* Rb8Na15AgSb8Se32 (space group I-4): HSE calculated E_gap 2.31 eV
* CdGa4As4Se (space group R3m): HSE calculated E_gap 1.20 eV
* MgCd7O8 (space group P3m1): DD-r2SCANH with spin-orbit coupling calculated E_gap 1.76 eV
* Mo7TeF48 (space group Im-3m): HSE06+D3 calculated E_gap 6.28 eV
* BaAg2SnS4 (space group I-42m): HSE calculated E_gap 1.31 eV; vs expt.: BaAg2SnS4 (I222): band gap = 1.77 eV (powder, UV-Vis-NIR diffuse reflectance)
* GdScO2 (space group R-3m): HSE calculated E_gap 0.00 eV
* PaB12 (space group Fm-3m): r2SCAN+rVV10 calculated E_gap 0.00 eV
* Ba2MgAsP (space group Cmc21): HSE calculated E_gap 1.61 eV
* ZnGeF6 (space group R-3): HSE calculated E_gap 7.27 eV
* LiNi4O5 (space group I4/m): r²SCAN calculated E_gap 0.00 eV
* Ag2ZnIn2S5 (space group I-42d): DD-r2SCANH with spin-orbit coupling calculated E_gap 2.02 eV
* KPb2(CO3)2F (space group P63/mmc): HSE calculated E_gap 4.47 eV; vs expt.: band gap = 3.9 eV (UV-vis absorption edge)
* InGa2AlO6 (space group P-1): DD-RSH-CAM with spin-orbit coupling calculated E_gap 5.77 eV
* In2SnTe (space group I-42d): HSE calculated E_gap 0.22 eV
* AuScO2 (space group P63/mmc): HSE calculated E_gap 2.97 eV
* Ga3SiCN3 (space group Pmn21): HSE calculated E_gap 3.45 eV
* HfTiAl6 (space group P4/mmm): r²SCAN calculated E_gap 0.00 eV
* MgBeSn2P4 (space group I-4): HSE calculated E_gap 1.90 eV
* Gd3Si2O8Br (space group Ima2): HSE calculated E_gap 5.66 eV
* Cu2HgGeTe2Se2 (space group C2): HSEsol calculated E_gap 0.45 eV
* cristobalite-type boron arsenate: evGW0 calculated E_gap 8.74 eV
* BaErAgS3 (space group C2/m): r²SCAN (remark: 4f levels left out) calculated E_gap 1.26 eV
* Cu2HgSiTe2S2 (space group C2): r²SCAN calculated E_gap 0.38 eV
* eta-carbide W3Fe3C: revTPSS calculated E_gap 0.00 eV
* Mg3SeS2 (space group P-3m1): DD-RSH-CAM with spin-orbit coupling calculated E_gap 3.34 eV
* InNbO3 (space group I41md): HSE calculated E_gap 0.45 eV
* Ba2VO4 (space group P21/c): HSE calculated E_gap 2.57 eV
* Sr2TeF2 (space group I4/mmm): r²SCAN calculated E_gap 2.83 eV
* CdIn4As4S (space group R3m), start: HSE06: GW (G₀W₀@HSE06) calculated E_gap 0.59 eV
* InGaN2 (space group I-42d): G0W0 with spin-orbit coupling calculated E_gap 1.49 eV; vs expt.: In0.5Ga0.5N (alloy, wurtzite, P63mc): band gap = 1.75 eV (film, 295 K, optical absorption)
* SrFe2O6 (space group P-31m): HSE calculated E_gap 2.69 eV
* KSrBiWO6 (space group P42/nnm): HSE calculated E_gap 2.82 eV